Relaxed structures from a DFT study of Ag on Ge's site in GeO2 (P3121)

They can include metastable forms and reference structures, such as a clean host or a free molecule. Learned potentials proposed many of the starting structures, and made any amorphous part.

A periodic cell (1 Ag, 23 Ge and 48 O atoms, charge -1, net moment 2 μB), relaxed in HSE06 with forces of up to 0.15 eV/Å left:
72
Lattice="-4.9875 -8.6387 0 -9.9751 0 0 0 0 -11.3487" pbc="T T T"
Ge -11.113 -2.082 -11.287
Ge -6.16 -1.795 -11.342
O -4.33 -4.519 -10.971
O -6.755 -0.207 -10.998
O -9.248 -4.785 -10.775
O -1.7 -0.513 -10.808
O -4.235 -7.123 -10.151
O -8.663 -7.358 -9.994
O -11.29 -3.171 -9.932
O -6.256 -2.835 -9.942
Ge -7.624 -8.628 -9.45
Ge -5.249 -4.19 -9.525
Ge -10.251 -4.461 -9.378
Ag -12.858 -8.382 -9.306
O -8.872 -1.508 -8.978
O -11.197 -5.836 -8.878
O -6.3 -5.451 -8.938
O -3.675 -1.255 -8.895
O -4.208 -3.866 -8.155
O -6.615 -8.141 -8.122
O -9.279 -4.036 -7.993
O -11.507 -8.488 -7.778
Ge -6.033 -6.579 -7.638
Ge -8.616 -2.47 -7.569
Ge -3.602 -2.355 -7.561
Ge -10.992 -6.883 -7.462
O -4.378 -6.812 -7.141
O -9.309 -6.927 -7.016
O -6.98 -2.702 -7.025
O -1.978 -2.638 -7.012
O -6.848 -6.009 -6.198
O -9.424 -1.811 -6.152
O -4.476 -1.721 -6.197
O -11.856 -6.082 -6.143
Ge -13.522 -6.268 -5.702
Ge -8.481 -6.253 -5.655
Ge -11.069 -2.007 -5.654
Ge -6.131 -1.934 -5.715
O -9.152 -4.744 -5.119
O -4.161 -4.737 -5.147
O -1.7 -0.46 -5.149
O -6.731 -0.435 -5.093
O -13.786 -7.392 -4.391
O -8.657 -7.334 -4.296
O -11.222 -3.07 -4.281
O -6.226 -3.001 -4.336
Ge -10.183 -4.365 -3.767
Ge -5.222 -4.312 -3.828
Ge -7.778 -0.017 -3.772
Ge -2.696 -0.036 -3.787
O -6.324 -5.581 -3.366
O -11.22 -5.655 -3.256
O -3.716 -1.33 -3.261
O -8.798 -1.31 -3.219
O -11.802 -8.201 -2.4
O -6.701 -8.223 -2.425
O -9.187 -3.948 -2.402
O -4.273 -3.896 -2.429
Ge -6.155 -6.635 -1.986
Ge -8.606 -2.4 -1.864
Ge -3.652 -2.377 -1.862
Ge -11.184 -6.68 -1.842
O -4.478 -6.709 -1.591
O -6.964 -2.583 -1.351
O -9.546 -6.953 -1.329
O -2.028 -2.673 -1.318
O -7.02 -6.011 -0.61
O -12.055 -5.945 -0.53
O -9.492 -1.837 -0.487
O -4.506 -1.635 -0.547
Ge -3.77 -6.123 -0.095
Ge -8.626 -6.292 -0.011

A periodic cell (1 Ag, 23 Ge and 48 O atoms, charge +1, net moment 2 μB), relaxed in HSE06 with forces of up to 0.18 eV/Å left:
72
Lattice="-4.9875 -8.6387 0 -9.9751 0 0 0 0 -11.3487" pbc="T T T"
Ge -8.724 -6.26 -11.338
Ge -11.094 -1.946 -11.274
O -6.958 -0.29 -11.287
O -9.43 -4.766 -10.833
O -4.152 -4.594 -10.779
O -1.753 -0.389 -10.829
Ag -11.907 -7.376 -10.022
O -8.784 -7.318 -9.966
O -6.26 -2.873 -9.951
O -11.226 -2.96 -9.859
Ge -5.243 -4.179 -9.459
Ge -7.702 -8.573 -9.44
Ge -10.265 -4.322 -9.371
O -6.21 -5.543 -8.987
O -8.526 -1.481 -9.013
O -3.711 -1.251 -8.922
O -9.177 -0.357 -8.903
O -11.29 -5.626 -8.795
O -11.584 -8.217 -8.136
O -6.741 -8.102 -8.071
O -9.168 -3.994 -8.061
O -4.216 -3.841 -8.1
Ge -6.064 -6.579 -7.588
Ge -3.566 -2.324 -7.572
Ge -8.514 -2.485 -7.499
Ge -11.02 -6.78 -7.408
O -4.394 -6.732 -7.134
O -1.93 -2.606 -7.06
O -9.333 -6.84 -7.013
O -6.898 -2.804 -6.946
O -9.405 -1.732 -6.216
O -4.41 -1.711 -6.17
O -6.847 -5.991 -6.136
O -11.868 -6.111 -6.038
Ge -13.55 -6.309 -5.668
Ge -11.045 -1.97 -5.693
Ge -6.036 -2.006 -5.656
Ge -8.49 -6.249 -5.622
O -6.777 -0.504 -5.23
O -1.694 -0.434 -5.167
O -9.112 -4.717 -5.093
O -4.11 -4.779 -4.994
O -13.832 -7.46 -4.389
O -8.703 -7.374 -4.292
O -11.196 -3.018 -4.313
O -6.073 -2.968 -4.179
Ge -7.783 -0.096 -3.866
Ge -5.245 -4.411 -3.761
Ge -10.184 -4.32 -3.783
Ge -2.735 -0.089 -3.829
O -11.254 -5.61 -3.322
O -6.39 -5.599 -3.272
O -3.696 -1.459 -3.303
O -8.752 -1.398 -3.266
O -11.716 -8.244 -2.579
O -6.805 -8.298 -2.396
O -9.259 -3.96 -2.357
O -4.184 -4.052 -2.214
Ge -11.143 -6.732 -2.006
Ge -6.31 -6.719 -1.922
Ge -8.604 -2.427 -1.856
Ge -3.616 -2.307 -1.801
O -4.627 -6.746 -1.46
O -9.583 -6.99 -1.318
O -6.982 -2.73 -1.327
O -2.039 -2.701 -1.229
Ge -3.783 -5.356 -0.903
O -12.131 -5.954 -0.731
O -7.105 -6.012 -0.559
O -9.496 -1.751 -0.526
O -4.547 -1.69 -0.516
Ge -6.24 -1.818 -0.009

A periodic cell (1 Ag, 23 Ge and 48 O atoms, net moment 3 μB), relaxed in HSE06 with forces of up to 0.10 eV/Å left:
72
Lattice="-4.9875 -8.6387 0 -9.9751 0 0 0 0 -11.3487" pbc="T T T"
Ge -11.041 -2.016 -11.321
O -6.655 -0.37 -11.132
O -4.287 -4.666 -10.872
O -9.228 -4.782 -10.802
O -1.675 -0.469 -10.82
O -8.698 -7.376 -9.993
O -13.957 -7.227 -9.976
O -11.257 -3.108 -9.976
O -6.239 -2.918 -10.01
Ge -5.25 -4.254 -9.476
Ag -7.67 -0.069 -9.463
Ge -2.662 -0.012 -9.461
Ge -10.238 -4.41 -9.435
O -11.245 -5.734 -8.92
O -6.275 -5.551 -8.935
O -9.041 -1.427 -8.885
O -3.699 -1.3 -8.94
O -6.688 -8.184 -8.089
O -4.253 -3.875 -8.102
O -9.28 -4.017 -8.028
O -11.653 -8.299 -7.805
Ge -6.078 -6.64 -7.584
Ge -3.616 -2.354 -7.563
Ge -11.064 -6.688 -7.469
Ge -8.686 -2.463 -7.516
O -4.432 -6.859 -7.073
O -7.006 -2.601 -7.085
O -9.402 -6.885 -7.02
O -1.989 -2.61 -7.016
O -6.913 -6.019 -6.18
O -4.507 -1.699 -6.218
O -11.925 -5.989 -6.126
O -9.459 -1.831 -6.09
Ge -3.608 -6.249 -5.666
Ge -6.148 -1.947 -5.711
Ge -8.548 -6.246 -5.649
Ge -11.121 -1.989 -5.624
O -4.234 -4.713 -5.166
O -6.761 -0.421 -5.153
O -1.722 -0.424 -5.15
O -9.21 -4.731 -5.122
O -13.758 -7.343 -4.319
O -8.712 -7.325 -4.293
O -11.278 -3.059 -4.262
O -6.261 -3.008 -4.334
Ge -7.697 -8.633 -3.784
Ge -10.22 -4.344 -3.757
Ge -5.227 -4.294 -3.8
Ge -7.749 -0.004 -3.782
O -6.267 -5.585 -3.281
O -3.7 -1.325 -3.282
O -11.249 -5.635 -3.23
O -8.766 -1.299 -3.227
O -11.722 -8.231 -2.43
O -6.715 -8.21 -2.414
O -9.211 -3.933 -2.401
O -4.199 -3.913 -2.447
Ge -11.124 -6.705 -1.862
Ge -6.113 -6.66 -1.922
Ge -8.574 -2.403 -1.892
Ge -3.52 -2.403 -1.929
O -6.911 -2.676 -1.454
O -9.479 -6.944 -1.361
O -4.46 -6.854 -1.439
O -1.889 -2.629 -1.389
O -4.378 -1.77 -0.553
O -11.977 -6.054 -0.486
O -6.966 -6.042 -0.533
O -9.387 -1.809 -0.468
Ge -6.04 -1.972 -0.119
Ge -8.598 -6.302 -0.005
Ge -3.67 -6.218 -0.021

A periodic cell (1 Ag, 23 Ge and 48 O atoms, charge +4, net moment 1 μB), relaxed in HSE06 with forces of up to 0.28 eV/Å left:
72
Lattice="-4.9875 -8.6387 0 -9.9751 0 0 0 0 -11.3487" pbc="T T T"
Ge -8.566 -6.261 -11.33
Ge -11.068 -1.943 -11.24
O -6.974 -0.365 -11.072
O -9.265 -4.74 -10.846
O -1.817 -0.425 -10.836
O -4.09 -4.607 -10.738
Ag -11.662 -7.176 -10.231
O -8.801 -7.332 -9.978
O -6.282 -2.948 -9.955
O -14.224 -7.922 -9.8
O -11.07 -2.909 -9.778
Ge -10.11 -4.282 -9.413
Ge -5.257 -4.279 -9.446
Ge -2.787 -0.008 -9.439
O -9.304 -0.352 -9.278
O -11.238 -5.652 -8.964
O -6.235 -5.645 -9.03
O -3.796 -1.331 -8.964
O -11.554 -8.103 -8.561
O -6.814 -8.193 -8.06
O -9.116 -4.218 -8.001
O -4.314 -3.912 -8.047
Ge -6.125 -6.666 -7.613
Ge -3.672 -2.37 -7.575
Ge -11.084 -6.773 -7.492
O -4.493 -6.884 -7.068
O -9.466 -7.022 -6.976
O -2.046 -2.652 -7.033
Ge -8.667 -3.338 -6.59
O -6.987 -3.023 -6.598
O -11.971 -6.107 -6.195
O -6.976 -5.985 -6.231
O -4.514 -1.675 -6.216
O -9.531 -1.929 -6.132
Ge -8.547 -6.38 -5.661
Ge -3.653 -6.31 -5.669
Ge -1.244 -1.952 -5.675
Ge -6.042 -2.02 -5.505
O -9.159 -4.656 -5.279
O -6.772 -0.482 -5.168
O -1.779 -0.381 -5.183
O -4.133 -4.748 -5.045
O -13.749 -7.365 -4.291
O -11.331 -3.021 -4.278
O -8.714 -7.298 -4.205
O -5.96 -2.905 -3.987
Ge -10.236 -4.249 -3.801
Ge -7.753 -0.046 -3.793
Ge -2.718 -0.033 -3.766
Ge -5.172 -4.407 -3.718
O -11.152 -5.669 -3.408
O -6.298 -5.624 -3.265
O -8.752 -1.358 -3.264
O -3.661 -1.415 -3.259
O -9.204 -3.95 -2.458
O -6.726 -8.296 -2.376
O -11.721 -8.248 -2.417
O -4.079 -4.074 -2.175
Ge -11 -6.725 -2.045
Ge -6.177 -6.731 -1.912
Ge -8.634 -2.401 -1.881
Ge -3.538 -2.312 -1.797
O -4.494 -6.773 -1.437
O -6.993 -2.674 -1.363
O -9.478 -6.98 -1.299
O -2.004 -2.768 -1.158
Ge -3.7 -5.365 -0.862
O -12.001 -6.009 -0.669
O -6.957 -6.013 -0.537
O -9.465 -1.755 -0.504
O -4.526 -1.648 -0.544
Ge -6.135 -2.007 -0.036

A periodic cell (1 Ag, 23 Ge and 48 O atoms, charge +4, net moment 3 μB), relaxed in HSE06 with forces of up to 0.13 eV/Å left:
72
Lattice="-4.9875 -8.6387 0 -9.9751 0 0 0 0 -11.3487" pbc="T T T"
Ge -8.576 -6.254 -11.329
Ge -11.079 -1.944 -11.244
O -6.992 -0.352 -11.127
O -9.274 -4.734 -10.85
O -1.805 -0.416 -10.832
O -4.077 -4.604 -10.735
Ag -11.663 -7.182 -10.229
O -8.812 -7.331 -9.978
O -6.285 -2.942 -9.951
O -11.081 -2.91 -9.781
O -14.187 -8.032 -9.721
Ge -5.253 -4.272 -9.453
Ge -10.117 -4.28 -9.413
Ge -2.781 0.001 -9.441
O -9.245 -0.461 -9.2
O -11.226 -5.659 -8.958
O -6.226 -5.645 -9.043
O -3.794 -1.322 -8.969
O -11.557 -8.108 -8.553
O -6.795 -8.189 -8.072
O -9.111 -4.21 -8.008
O -4.316 -3.905 -8.05
Ge -6.12 -6.657 -7.62
Ge -3.675 -2.363 -7.581
Ge -11.076 -6.77 -7.49
O -4.486 -6.875 -7.076
O -9.458 -7.018 -6.977
O -2.049 -2.645 -7.038
Ge -8.663 -3.329 -6.602
O -6.986 -3.011 -6.609
O -11.965 -6.113 -6.191
O -6.971 -5.974 -6.239
O -4.517 -1.665 -6.224
O -9.532 -1.927 -6.138
Ge -8.54 -6.371 -5.661
Ge -3.652 -6.31 -5.671
Ge -1.247 -1.95 -5.678
Ge -6.038 -2.018 -5.506
O -9.155 -4.651 -5.284
O -6.77 -0.481 -5.168
O -1.776 -0.382 -5.176
O -4.139 -4.75 -5.051
O -13.751 -7.365 -4.293
O -11.329 -3.026 -4.291
O -8.709 -7.293 -4.208
O -5.961 -2.909 -3.995
Ge -10.232 -4.248 -3.81
Ge -7.755 -0.046 -3.797
Ge -2.721 -0.032 -3.761
Ge -5.169 -4.406 -3.717
O -11.152 -5.664 -3.412
O -6.289 -5.625 -3.258
O -8.752 -1.359 -3.267
O -3.669 -1.411 -3.256
O -9.212 -3.947 -2.457
O -6.733 -8.293 -2.369
O -11.714 -8.245 -2.428
O -4.093 -4.07 -2.174
Ge -11.002 -6.719 -2.052
Ge -6.184 -6.729 -1.905
Ge -8.639 -2.399 -1.881
Ge -3.56 -2.311 -1.793
O -4.501 -6.772 -1.417
O -7.001 -2.68 -1.363
O -9.486 -6.98 -1.297
O -2.022 -2.764 -1.154
Ge -3.698 -5.365 -0.858
O -12.002 -6.005 -0.68
O -6.964 -6.01 -0.531
O -9.472 -1.752 -0.506
O -4.54 -1.641 -0.536
Ge -6.155 -1.998 -0.033

The host's own cell (GeO2), relaxed in DD-RSH-CAM with the lattice held:
{"group": "P3_121", "cell": {"a": 4.988, "c": 5.674}, "sites": [["Ge", "3a", 0, 0.4559, "2/3"], ["O", "6c", 0.1076, 0.7045, 0.4308]]}

A periodic cell (1 Ag, 23 Ge and 48 O atoms, charge +5), relaxed in DD-RSH-CAM with forces of up to 0.38 eV/Å left:
72
Lattice="-4.9875 -8.6387 0 -9.9751 0 0 0 0 -11.3487" pbc="T T T"
Ge -11.116 -2.278 -11.239
O -4.17 -4.458 -10.871
O -6.837 -0.391 -10.9
O -9.256 -4.898 -10.731
O -1.637 -0.719 -10.729
O -7.972 -0.266 -10.272
O -8.542 -7.486 -10.171
O -6.326 -2.997 -10.024
O -8.532 -1.227 -9.992
O -11.198 -3.284 -9.844
Ge -5.235 -4.256 -9.529
Ge -2.479 -0.061 -9.45
Ge -10.177 -4.558 -9.341
Ag -10.159 -7.95 -9.131
O -6.1 -5.645 -9.055
O -11 -6.07 -8.837
O -3.903 -0.947 -8.837
O -4.344 -3.693 -8.187
O -6.618 -8.141 -8.108
O -11.58 -8.312 -7.967
O -9.177 -4.2 -8.008
Ge -6.067 -6.584 -7.614
Ge -3.847 -2.21 -7.537
Ge -11.277 -6.778 -7.161
O -2.208 -2.367 -7.112
O -4.498 -6.749 -6.977
O -9.633 -6.983 -6.726
Ge -8.739 -3.338 -6.615
O -7.104 -2.917 -6.576
O -7.064 -5.942 -6.363
O -9.65 -1.972 -6.206
O -4.726 -1.56 -6.238
O -12.14 -5.851 -6.086
Ge -1.321 -1.928 -5.712
Ge -8.538 -6.312 -5.607
Ge -3.787 -6.143 -5.545
Ge -6.233 -1.877 -5.498
O -9.144 -4.609 -5.299
O -6.968 -0.372 -5.135
O -1.778 -0.391 -5.132
O -4.312 -4.6 -5.021
O -11.41 -3.102 -4.436
O -13.857 -7.229 -4.228
O -8.559 -7.2 -4.164
O -6.087 -2.742 -4.003
Ge -10.3 -4.27 -3.907
Ge -12.877 -8.556 -3.742
Ge -7.654 -8.606 -3.734
Ge -5.307 -4.216 -3.697
O -11.002 -5.776 -3.566
O -6.335 -5.497 -3.269
O -3.652 -1.288 -3.219
O -8.872 -1.225 -3.211
O -9.32 -3.88 -2.569
O -6.673 -8.196 -2.387
O -11.871 -8.123 -2.413
O -4.239 -3.912 -2.217
Ge -11.118 -6.628 -2.07
Ge -6.16 -6.628 -1.975
Ge -8.729 -2.39 -1.973
Ge -3.64 -2.231 -1.817
O -4.53 -6.611 -1.439
O -7.111 -2.64 -1.437
O -9.63 -6.987 -1.298
O -2.152 -2.768 -1.186
O -12.014 -5.615 -0.977
Ge -3.688 -5.219 -0.955
O -7.029 -5.994 -0.631
O -4.656 -1.615 -0.572
O -9.543 -1.98 -0.504
Ge -8.614 -6.275 -0.136
Ge -6.212 -2.13 -0.118

A periodic cell (1 Ag, 23 Ge and 48 O atoms, charge +5), relaxed in DD-RSH-CAM with forces of up to 0.44 eV/Å left:
72
Lattice="-4.9875 -8.6387 0 -9.9751 0 0 0 0 -11.3487" pbc="T T T"
Ge -11.093 -2.181 -11.282
O -4.172 -4.438 -10.886
O -6.983 -0.454 -10.904
O -9.252 -4.867 -10.728
O -1.536 -0.604 -10.747
O -8.035 -0.316 -10.212
O -8.509 -7.468 -10.117
O -6.311 -3.033 -9.995
O -11.196 -3.179 -9.881
O -8.56 -1.348 -9.827
Ge -5.206 -4.298 -9.513
Ge -10.21 -4.476 -9.376
Ge -2.432 -0.058 -9.438
Ag -10.193 -8.066 -9.187
O -6.05 -5.707 -9.07
O -11.078 -5.939 -8.87
O -3.778 -1.057 -8.879
O -4.321 -3.758 -8.161
O -6.586 -8.179 -8.065
O -9.222 -4.154 -8.015
O -11.837 -8.163 -7.812
Ge -6.031 -6.616 -7.607
Ge -3.786 -2.261 -7.557
Ge -11.261 -6.541 -7.232
O -4.46 -6.729 -6.963
O -2.178 -2.464 -7.049
O -9.676 -6.998 -6.782
Ge -8.74 -3.334 -6.615
O -7.102 -2.929 -6.583
O -7.08 -5.954 -6.407
O -4.755 -1.542 -6.35
O -12.115 -5.684 -6.087
O -9.636 -1.979 -6.139
Ge -8.554 -6.34 -5.663
Ge -1.312 -1.956 -5.663
Ge -3.736 -6.109 -5.541
Ge -6.205 -1.897 -5.515
O -9.17 -4.644 -5.341
O -6.901 -0.383 -5.127
O -1.791 -0.415 -5.12
O -4.323 -4.592 -5.009
O -11.409 -3.122 -4.384
O -13.769 -7.209 -4.238
O -8.572 -7.208 -4.21
O -6.066 -2.743 -4.012
Ge -10.295 -4.315 -3.92
Ge -12.828 -8.564 -3.753
Ge -7.672 -8.601 -3.735
Ge -5.314 -4.225 -3.683
O -10.979 -5.824 -3.564
O -6.346 -5.502 -3.26
O -3.696 -1.263 -3.218
O -8.837 -1.234 -3.249
O -9.282 -3.911 -2.615
O -6.702 -8.187 -2.383
O -11.865 -8.14 -2.384
O -4.244 -3.903 -2.211
Ge -11.108 -6.643 -2.05
Ge -6.18 -6.624 -1.955
Ge -8.724 -2.41 -2.022
Ge -3.673 -2.208 -1.817
O -7.113 -2.715 -1.464
O -4.543 -6.601 -1.438
O -9.643 -7.003 -1.234
O -2.174 -2.689 -1.184
O -12.013 -5.593 -0.998
Ge -3.688 -5.217 -0.962
O -7.041 -5.977 -0.618
O -9.523 -1.975 -0.568
O -4.719 -1.617 -0.577
Ge -8.615 -6.27 -0.087
Ge -6.23 -2.247 -0.131

A periodic cell (1 Ag, 23 Ge and 48 O atoms, charge +4, net moment 3 μB), relaxed in DD-RSH-CAM with forces of up to 0.21 eV/Å left:
72
Lattice="-4.9875 -8.6387 0 -9.9751 0 0 0 0 -11.3487" pbc="T T T"
Ge -8.614 -6.274 -11.325
Ge -11.073 -1.979 -11.24
O -6.923 -0.462 -11.103
O -9.273 -4.786 -10.779
O -4.103 -4.63 -10.775
O -1.794 -0.479 -10.8
Ag -11.637 -7.21 -10.281
O -8.798 -7.385 -10.018
O -6.234 -2.982 -10.011
O -14.139 -8.06 -9.771
O -11.041 -2.937 -9.803
Ge -5.216 -4.272 -9.479
Ge -2.758 -0.003 -9.452
Ge -10.103 -4.283 -9.375
O -9.219 -0.412 -9.16
O -6.162 -5.623 -9.027
O -11.168 -5.629 -8.909
O -3.773 -1.27 -8.915
O -11.56 -8.134 -8.327
O -6.795 -8.129 -8.116
O -4.289 -3.857 -8.109
O -9.11 -4.155 -7.986
Ge -6.114 -6.636 -7.636
Ge -3.682 -2.346 -7.578
Ge -11.07 -6.613 -7.448
O -4.517 -6.848 -7.045
O -2.084 -2.612 -7.012
O -9.497 -6.949 -6.934
Ge -8.664 -3.345 -6.563
O -7.011 -3.025 -6.517
O -6.993 -5.981 -6.287
O -12.033 -6.079 -6.187
O -4.558 -1.7 -6.247
O -9.559 -1.98 -6.113
Ge -8.519 -6.36 -5.66
Ge -1.252 -1.974 -5.67
Ge -3.686 -6.316 -5.649
Ge -6.042 -2.021 -5.487
O -9.141 -4.664 -5.284
O -1.77 -0.429 -5.157
O -6.78 -0.52 -5.13
O -4.166 -4.794 -5.002
O -13.737 -7.399 -4.325
O -11.314 -3.065 -4.321
O -8.647 -7.303 -4.246
O -5.891 -2.885 -3.99
Ge -10.22 -4.259 -3.832
Ge -7.752 -0.049 -3.792
Ge -2.693 -0.03 -3.771
Ge -5.169 -4.389 -3.695
O -11.084 -5.68 -3.442
O -6.298 -5.571 -3.235
O -3.6 -1.402 -3.244
O -8.726 -1.337 -3.23
O -11.735 -8.195 -2.464
O -9.221 -3.914 -2.507
O -6.74 -8.232 -2.406
O -4.08 -4.057 -2.194
Ge -11.046 -6.691 -2.063
Ge -6.217 -6.69 -1.917
Ge -8.65 -2.406 -1.894
Ge -3.535 -2.317 -1.815
O -4.56 -6.7 -1.442
O -7.041 -2.721 -1.375
O -9.579 -6.942 -1.249
O -2.041 -2.755 -1.132
Ge -3.713 -5.337 -0.904
O -12.061 -5.976 -0.762
O -7.037 -6.043 -0.562
O -4.57 -1.714 -0.608
O -9.505 -1.803 -0.54
Ge -6.154 -2.068 -0.089

A periodic cell (1 Ag, 23 Ge and 48 O atoms, charge +3), relaxed in DD-RSH-CAM with forces of up to 0.18 eV/Å left:
72
Lattice="-4.9875 -8.6387 0 -9.9751 0 0 0 0 -11.3487" pbc="T T T"
Ge -8.652 -6.277 -11.319
Ge -11.08 -1.993 -11.25
O -6.977 -0.569 -11.048
O -9.305 -4.795 -10.768
O -4.087 -4.609 -10.801
O -1.776 -0.479 -10.811
Ag -11.806 -7.183 -10.237
O -8.762 -7.379 -10.01
O -6.234 -3.043 -10.013
O -11.078 -2.96 -9.824
O -14.186 -8.297 -9.63
Ge -5.187 -4.301 -9.489
Ge -2.741 -0.003 -9.461
Ge -10.129 -4.296 -9.353
O -6.097 -5.674 -9.036
O -9.184 -0.645 -9.013
O -3.736 -1.295 -8.949
O -11.173 -5.57 -8.793
O -11.729 -8.079 -8.239
O -6.784 -8.153 -8.106
O -9.018 -4.045 -8.067
O -4.274 -3.862 -8.114
Ge -6.083 -6.665 -7.631
Ge -3.67 -2.345 -7.601
Ge -11.118 -6.664 -7.431
O -4.502 -6.87 -7.011
O -2.072 -2.597 -7.023
O -9.508 -6.936 -6.934
Ge -8.638 -3.314 -6.595
O -6.989 -2.987 -6.511
O -6.982 -5.982 -6.308
O -4.54 -1.684 -6.27
O -12.004 -6.057 -6.118
O -9.55 -1.975 -6.1
Ge -8.519 -6.348 -5.692
Ge -1.246 -1.978 -5.672
Ge -3.657 -6.319 -5.631
Ge -6.019 -1.981 -5.492
O -9.113 -4.64 -5.32
O -6.748 -0.484 -5.105
O -1.734 -0.432 -5.142
O -4.198 -4.807 -5.003
O -13.743 -7.405 -4.306
O -8.61 -7.282 -4.269
O -11.322 -3.098 -4.35
O -5.87 -2.845 -4
Ge -10.213 -4.287 -3.877
Ge -7.742 -0.038 -3.768
Ge -2.669 0 -3.773
Ge -5.187 -4.363 -3.702
O -10.998 -5.757 -3.533
O -6.327 -5.522 -3.215
O -8.695 -1.354 -3.23
O -3.599 -1.355 -3.248
O -9.252 -3.923 -2.529
O -11.761 -8.173 -2.425
O -6.718 -8.197 -2.412
O -4.106 -4.016 -2.227
Ge -11.044 -6.663 -2.077
Ge -6.237 -6.647 -1.9
Ge -8.645 -2.438 -1.899
Ge -3.567 -2.288 -1.827
O -4.574 -6.653 -1.443
O -7.047 -2.796 -1.38
O -9.565 -6.926 -1.284
O -2.059 -2.709 -1.165
O -12.033 -5.786 -0.917
Ge -3.696 -5.292 -0.942
O -4.609 -1.723 -0.619
O -7.066 -6.024 -0.548
O -9.509 -1.842 -0.55
Ge -6.189 -2.1 -0.077

A periodic cell (1 Ag, 23 Ge and 48 O atoms, charge +2, net moment 3 μB), relaxed in DD-RSH-CAM with forces of up to 0.24 eV/Å left:
72
Lattice="-4.9875 -8.6387 0 -9.9751 0 0 0 0 -11.3487" pbc="T T T"
Ge -8.623 -6.273 -11.338
Ge -11.083 -2.053 -11.229
O -6.991 -0.411 -11.206
O -9.261 -4.8 -10.755
O -4.097 -4.631 -10.799
O -1.763 -0.533 -10.785
Ag -11.588 -7.486 -10.089
O -8.734 -7.389 -10.042
O -6.225 -2.957 -10.018
O -11.117 -3.056 -9.826
O -14.243 -8.273 -9.639
Ge -5.218 -4.237 -9.528
Ge -2.724 -0.004 -9.46
Ge -10.165 -4.394 -9.356
O -6.154 -5.593 -9.045
O -9.268 -0.634 -9.039
O -11.144 -5.737 -8.861
O -3.735 -1.267 -8.922
O -11.713 -8.228 -8.155
O -6.786 -8.103 -8.115
O -4.276 -3.851 -8.145
O -9.111 -4.111 -8.028
Ge -6.109 -6.599 -7.654
Ge -3.683 -2.345 -7.601
Ge -11.155 -6.816 -7.427
O -4.532 -6.794 -7.032
O -2.086 -2.588 -7.015
O -9.527 -6.962 -6.89
Ge -8.662 -3.339 -6.605
O -7.008 -3.022 -6.548
O -7.016 -5.949 -6.319
O -4.555 -1.709 -6.261
O -12.011 -6.031 -6.167
O -9.557 -1.991 -6.097
Ge -8.539 -6.342 -5.678
Ge -3.656 -6.279 -5.66
Ge -1.252 -1.987 -5.662
Ge -6.06 -1.991 -5.533
O -9.109 -4.631 -5.295
O -6.82 -0.511 -5.169
O -1.747 -0.445 -5.128
O -4.182 -4.776 -4.992
O -13.766 -7.393 -4.356
O -11.316 -3.096 -4.337
O -8.589 -7.276 -4.25
O -5.898 -2.839 -4.029
Ge -10.179 -4.255 -3.84
Ge -7.76 -0.021 -3.811
Ge -2.671 -0.008 -3.753
Ge -5.176 -4.333 -3.691
O -10.966 -5.717 -3.504
O -6.318 -5.506 -3.227
O -3.595 -1.354 -3.203
O -8.715 -1.297 -3.191
O -11.683 -8.156 -2.565
O -9.186 -3.87 -2.528
O -6.691 -8.189 -2.418
O -4.112 -4.006 -2.215
Ge -11.037 -6.671 -2.072
Ge -6.208 -6.636 -1.922
Ge -8.589 -2.385 -1.86
Ge -3.589 -2.285 -1.773
O -4.545 -6.647 -1.483
O -9.539 -6.911 -1.303
O -7.003 -2.737 -1.337
O -2.07 -2.747 -1.151
O -12.014 -5.799 -0.91
Ge -3.672 -5.304 -0.927
O -7.033 -6.037 -0.556
O -9.523 -1.87 -0.525
O -4.574 -1.716 -0.541
Ge -6.233 -1.888 -0.026

A periodic cell (1 Ag, 23 Ge and 48 O atoms, charge +1), relaxed in DD-RSH-CAM with forces of up to 0.30 eV/Å left:
72
Lattice="-4.9875 -8.6387 0 -9.9751 0 0 0 0 -11.3487" pbc="T T T"
Ge -8.735 -6.294 -11.337
Ge -11.104 -2.029 -11.264
O -6.862 -0.382 -11.242
O -4.234 -4.552 -10.871
O -9.319 -4.801 -10.757
O -1.739 -0.505 -10.768
O -6.28 -2.893 -10.082
O -8.752 -7.396 -10.018
O -11.256 -3.099 -9.927
Ge -5.261 -4.161 -9.536
Ag -11.724 -8.567 -9.391
Ge -7.649 -8.575 -9.433
Ge -10.26 -4.388 -9.38
O -6.166 -5.508 -8.985
O -8.846 -1.551 -8.995
O -8.597 -0.269 -8.985
O -11.174 -5.725 -8.815
O -3.725 -1.141 -8.834
O -6.629 -8.05 -8.156
O -4.279 -3.746 -8.195
O -9.242 -3.946 -8.057
Ge -6.007 -6.543 -7.612
Ge -3.626 -2.295 -7.57
O -11.529 -8.195 -7.536
Ge -8.623 -2.471 -7.47
Ge -10.982 -6.609 -7.328
O -4.373 -6.683 -7.114
O -2.013 -2.568 -7.058
O -9.308 -6.704 -6.975
O -6.994 -2.6 -6.975
O -6.81 -5.987 -6.187
O -9.497 -1.763 -6.19
O -4.487 -1.748 -6.186
O -11.896 -5.859 -6.08
Ge -13.516 -6.245 -5.677
Ge -11.121 -2.006 -5.688
Ge -8.415 -6.2 -5.617
Ge -6.094 -1.951 -5.644
O -1.731 -0.49 -5.151
O -9.016 -4.689 -5.066
O -4.141 -4.778 -4.988
O -6.726 -0.508 -5.019
O -13.753 -7.407 -4.432
O -11.219 -3.104 -4.376
O -8.615 -7.338 -4.33
O -6.107 -3.006 -4.261
Ge -10.174 -4.354 -3.841
Ge -5.263 -4.391 -3.786
Ge -2.721 -0.059 -3.833
Ge -7.808 -0.038 -3.785
O -11.111 -5.723 -3.43
O -6.365 -5.58 -3.271
O -3.671 -1.413 -3.311
O -8.821 -1.302 -3.222
O -11.86 -8.151 -2.453
O -6.797 -8.246 -2.436
O -9.352 -3.905 -2.407
O -4.198 -4.024 -2.273
Ge -11.176 -6.663 -1.996
Ge -6.308 -6.691 -1.942
Ge -8.694 -2.407 -1.906
Ge -3.594 -2.32 -1.873
O -4.654 -6.683 -1.47
O -7.059 -2.718 -1.469
O -9.655 -6.945 -1.28
O -2.052 -2.656 -1.254
Ge -3.795 -5.312 -0.955
O -12.131 -5.721 -0.896
O -7.15 -6.063 -0.6
O -4.583 -1.766 -0.631
O -9.525 -1.828 -0.523
Ge -6.246 -1.924 -0.18
